- ZnSc2S4 (space group Fd-3m): DD-r2SCANH with spin-orbit coupling calculated E_gap 1.82 eV; vs lab value: band gap 2.07 eV (powder, diffuse reflectance)
- LiVSiO5 (space group #67): r2SCAN+U calculated E_gap 1.94 eV
- KAuS2 (space group #13): HSEsol calculated E_gap 2.40 eV
- LiLu2AuO4 (space group #160): HSE calculated E_gap 3.60 eV
- LiCuTe (space group #186): HSE calculated E_gap 1.95 eV
- BaPbP2S6 (space group #7): HSE calculated E_gap 3.24 eV
- cubic CsHgCl3 (space group Pm-3m), start: HSE06: GW (G0W0 from HSE06) calculated E_gap 1.39 eV
- PdTe2I6 (space group #2): HSE calculated E_gap 1.81 eV
- Sm30O44(O2) (space group #8): HSE (remark: 4f levels left out) calculated E_gap 5.13 eV
- KHBPO5 (space group #1): HSE calculated E_gap 8.17 eV
- Sn2Ge5Te2I10 (space group #164): HSE calculated E_gap 1.27 eV
- Li4MgFeN4 (space group #59): r²SCAN calculated E_gap 1.00 eV
- rutile hafnia: HSE calculated E_gap 5.65 eV; vs lab value: HfO2 (phase not stated): band gap 6.0 eV (gate oxide)
- Cs2V2HF5 (space group Amm2): HSE calculated E_gap 4.04 eV
- Tl2TcBr6 (space group #225): r²SCAN calculated E_gap 1.75 eV
- BaGa2Te4 (space group #66): HSE calculated E_gap 1.34 eV
- rhodium(III) oxide (space group #167): DD-r2SCANH with spin-orbit coupling calculated E_gap 1.68 eV; vs lab value: optical gap 1.22 eV (corundum, 298 K, indirect, reflectance)
- GaSiS (space group #166): HSE calculated E_gap 1.85 eV
- ullmannite-type BiIrSe: r2SCAN+rVV10 calculated E_gap 0.83 eV
- SrCu2PdO4 (space group #131): r²SCAN calculated E_gap 0.00 eV
- Cs3TeI (space group #161): HSE calculated E_gap 2.16 eV
- ordered Mg0.5Cd0.5S (space group #122): r2SCANh calculated E_gap 3.31 eV
- TbAgTe2 (space group #113): HSE (remark: 4f levels left out) calculated E_gap 1.42 eV
- W2RuB (space group Cmcm): r²SCAN calculated E_gap 0.00 eV